Computed values

- Sc3Ru3BP2 (P-62m), (10-10) surface, 22.6 Å film: r2SCAN mean distance to the nearest neighbour 2.444 Å, distance between the film's outermost nuclei 21.28 Å, shortest distance between two atoms 2.272 Å
- Pd4Cr(001) slab (I4/m), thickness t = 7.7 Å: MACE-MPA-0 (machine-learned potential) (remark: not the ground state) surface energy 1.53 J/m2
- AgF2H (R-3m), neutral fluorine vacancy (VF), 32-site supercell: mBJ computed gap between filled and empty levels 2.690 eV
- CaAuAs (P-6m2), (11-20) surface, 10.8 Å film: HSE12s computed band gap 0.00 eV
- Al4InAs2Sb3 (Cm): SevenNet-0+D3(BJ) (machine-learned potential) shear modulus (Hill average) 19.21 GPa, Young's modulus (Hill average) 51.80 GPa, Poisson's ratio (Hill average) 0.349, Vickers hardness (empirical estimate) 2.900 GPa, longitudinal speed of sound in a polycrystal 4.284 km/s, transverse speed of sound in a polycrystal 2.065 km/s
- In8Y2LaCa (R3m): mBEEF density of states within about 0.4 eV of the Fermi level 0.545 states/eV per atom
- Ca2RaSb2(10-11) slab (P-3m1), thickness t = 11.9 Å: PBEsol computed band gap 1.24 eV
- Pt2B (P63/mmc), indium-on-platinum substitution (InPt), 1-in-16 replacement: optPBE-vdW (remark: doubtful: it includes the strain energy of another functional's geometry) substitution energy -0.18 eV
- TaYN2O(100) slab (Pnma), thickness t = 8.5 Å: r2SCAN ionization potential 5.37 eV
- Bi3Sn2Au6Sb (Amm2): r2SCAN mean distance from Bi to its 6 nearest neighbours 2.920 Å
- SnPtS2Te2 (Imm2): optPBE-vdW volume 27.3 Å³/atom
- NbTi2Mg (P4/mmm): r2SCAN computed band gap 0.00 eV
- VTi2Si2Ge (Cmmm): PBEsol (remark: without LO-TO splitting) highest zone-center phonon 391 cm-1
- PdBaSb2 (P21/m), neutral palladium vacancy (VPd), 32-site supercell: r2SCAN density of states within about 0.4 eV of the Fermi level 0.384 states/eV per atom
- Ta2NiS4 (P-3m1): r²SCAN-L magnetic moment 0.18 μB/atom
- Ge5S2Se2Te(010) slab (Cm), thickness t = 7.8 Å: rev-vdW-DF2 electron affinity 3.92 eV
- W5TaMo3 (Imm2): r2SCAN mean distance from Ta to its 8 nearest neighbours 2.777 Å
- Fe5Al3 (Im-3m), Si substituting for Al, 1 in 12: PBEsol+DMFT largest lasting moment of a d shell in the paramagnet 2.115 μB, largest instantaneous moment of a d shell 2.471 μB
- Ag2Cr2SiS6 (C2/m), (010) surface, 10.2 Å film: WC (remark: not the ground state) magnetic moment 0.55 μB/atom
- CdPb2SeTe2(110) slab (C2/m), thickness t = 12.5 Å: TPSS ionization potential 4.78 eV
- MnScGe (P4/nmm): LDA density of states within about 0.2 eV of the Fermi level 0.677 states/eV per atom, spin polarisation near the Fermi level -15.28 %, largest spin moment on one atom 2.382 μB
- IrGe(100) slab (Pnma), thickness t = 13.9 Å: HSE06 computed band gap 0.00 eV [experimental value: bulk IrGe (Pnma): band gap = 0 eV (a metal, no gap)]
- Cd4Se3Te (Amm2), neutral Cd vacancy (next to 4 Se), 32-atom cell: HSE06 (remark: doubtful) net spin moment of the cell 0.499 μB, largest spin moment on one atom 0.138 μB
- TiHf2Se6, ultrathin sheet: HISS computed widest gap near the Fermi level 1.276 eV, computed gap between filled and empty levels 1.276 eV